According to DFT (PBE), the Cs-Pd compound Cs₂Pd (Pnma) has a cell volume per atom of 46.4 A^3/atom.

According to r2SCAN meta-GGA, Cu₂O(SeO₄) (C2/m) has a theoretical direct band gap of 0.98 eV.

At the r2SCAN meta-GGA level, ZnMnS2 (Pmc21) shows a magnetic moment of 0.00 μB per atom.

At the r2SCAN meta-GGA level, the Hf-Mo compound HfMo₂ (P6₃/mmc) shows a cell volume per atom of 18.0 A^3/atom. As measured, HfMo2 (Fd-3m) has a volume of 17.97 Å³/atom (diffraction).

According to r2SCAN+U, calcium chromium niobium oxide (Ca₂CrNbO₆) (P2₁/c) has a maximum local magnetic moment of 2.35 Bohr magnetons and an energy gain of the FM state over the most stable alternative spin configuration of -63 meV per magnetic atom.

According to r2SCAN+U, potassium sodium iron oxide (K₃NaFe₂O₈) (P3̄m1) has a theoretical direct band gap of 2.07 eV.

According to r2SCAN meta-GGA, K2RuInH6 (Fm-3m) has a D_calc of 4.15 g/cm^3, a cohesion energy of 2.54 eV atom⁻¹ and a DOS(EF) of 0.145 per eV per atom.

At the r2SCAN+rVV10 level, KGaCl₄ (potassium tetrachlorogallate) (I4̄) shows a D_calc of 2.55 g/cm^3, an E_compound − E_competing phases of 20 meV atom⁻¹ and a cohesion energy of 3.30 eV atom⁻¹.

At the r2SCAN meta-GGA level, potassium magnesium chloride (K₂MgCl₄) (I4/mmm) shows a magnetic moment of 0.00 μB per atom.

At the r2SCAN+rVV10 level, KCuMnSe2 (Cccm) shows a D_calc of 4.71 g/cm^3, an E_compound − E_competing phases of 8 meV atom⁻¹ and a cohesion energy of 3.72 eV atom⁻¹.

At the r2SCAN meta-GGA level, Lu5IrSb2 (I4/mcm) shows a magnetic moment of 0.00 μB per atom.

According to r2SCAN+U, Fe3O4 (P2/m) has a maximum local magnetic moment of 3.98 Bohr magnetons, a spontaneous magnetization of 0.00 T and an energy gain of the FM state over the most stable alternative spin configuration of -78 meV per magnetic atom. When Fe3O4 (Fd-3m) is measured, the ordered moment is 3.82 μB (single crystal, for Fe, 298 K, A (tetrahedral) site, 1.2% Ti, room temperature uncertain). When Fe3O4 (inverse spinel, Fd-3m) is measured, the saturation magnetisation is 0.603 T (saturation).